orthorhombic IrRh2V (Ama2, no. 40) was studied in vdW-DF3-opt2, where its average volume per atom equals 13.6 Å3/atom.
Within DFT-r2SCAN, orthorhombic ordered In0.25Ga0.75P0.25As0.75 (Amm2, no. 38) is found to have a unit cell dimension a of 4.044 Å, a b-axis length of 8.102 Å, a unit cell dimension c of 11.48 Å, a crystallographic density Dx of 5.119 g/cm3 and an average nearest-neighbor distance of 2.459 Å.
trigonal CdAgLaSb2 (P3m1, no. 156) (at 2 gigapascals) was studied in DFT-HSE06, where its wavenumber of the lowest-lying optical phonon at the Brillouin zone centre (negative if imaginary) equals 47.97 cm^-1.
Within RPA@r2SCAN, cubic CuAgScSi (F-43m, no. 216) is found to have a heat of formation of -0.15 eV/atom.
Within SG4, hexagonal BaHOI (P63mc, no. 186) is found to have a wavenumber of the lowest-lying optical phonon at the Brillouin zone centre (negative if imaginary) of 15.21 cm^-1, a ⟨ε∞⟩ of 3.516, a long-wavelength index of refraction (isotropic average) of 1.875 and a signed birefringence (nε − nω) of 0.022.
tetragonal ordered Sc0.75In0.25N (P4/mmm, no. 123) (under uniaxial strain of +1.5% in the [001] direction, other dimensions fixed) was studied in TASK, where its calculated minimum direct energy gap equals 1.196 eV.
rhombohedral Nb6CN5 (R32, no. 155) was studied in DFT-PBEsol (remark: without LO-TO splitting), where its highest optical phonon frequency at Γ equals 673 cm^-1.
monoclinic ordered Ba0.25Sr0.75IBr (Pm, no. 6) was studied in PET-OMat-S (machine-learned potential), where its vt (polycrystal) equals 1.488 km/s and its ΘD (elastic) equals 150.8 K.
Within PBEsol+SOC, triclinic FeInF6 (P-1, no. 2) (uniaxial strain ∥ [11-20]: -1.5%) is found to have a magnetic moment per atom of 0.00 μB/atom.
Within DFT-r2SCAN, monoclinic InCdLiSe3 (Cm, no. 8) (under biaxial strain of -1.2% in the (001) plane) is found to have a strain energy per atom of 1.338 meV atom⁻¹ and a mean in-plane stress (negative in compression) of -0.665 GPa.
wurtzite cadmium(II) telluride (P63mc, no. 186) (uniaxial strain ∥ [0001]: +1%) was studied in bond-order (force field), where its average volume per atom equals 34.2 Å3/atom. As measured, unstrained CdTe (F-43m) has a volume of 34.01 Å³/atom (diffraction).
Within TM, orthorhombic ordered In0.25Al0.25Ga0.5P (Pmm2, no. 25) is found to have an average volume per atom of 21.3 Å3/atom.